Calculated properties

With G0W0 from r2SCAN, we obtain for PbSi$_2$O$_6$ (#15) a calculated E$_g$ (G0W0) of 4.08 eV.

Calculations on CaSiAs$_2$ (#122) with DFT-r2SCAN yield a crystallographic density D$_x$ of 3.75 g/cm^3 and a cohesive energy of the solid of 3.82 eV/atom.

With DFT-PBE, we obtain for ReIr$_2$ (#139) an average volume per atom of 14.6 Å^3/atom.

Calculations on neodymium oxytelluride (Nd$_2$O$_2$Te) (#139) with DFT-r2SCAN yield a crystallographic density D$_x$ of 6.97 g/cm^3.

With DFT-r2SCAN, we obtain for barium zirconium borate (BaZr(BO$_3$)$_2$) (#148) an average volume per atom of 13.2 Å^3/atom. In experiments on BaZr(BO3)2 (R3c), the volume is 13.07 Å³/atom (diffraction).

With DFT-r2SCAN, we obtain for ZnBeAlF$_7$ (#11) a formation energy from the elements of -3.31 eV/atom.

Calculations on HfO2: polar orthorhombic HfO2 with 2 O, 1 Zr and 2 H added, and 1 Hf removed, in charge state +2, structure f937c7 with DFT-r2SCAN yield an E − E$_{initial}$ of -1.06 eV.

With the study of a defect (r2SCAN, against HSE06's band edges), we obtain for the $\mathrm{N_{O}}$ defect in KTl$_3$UO$_5$ (#11) a formation energy of the defect with the Fermi level at mid-gap, under growth conditions that favour it of 3.07 eV.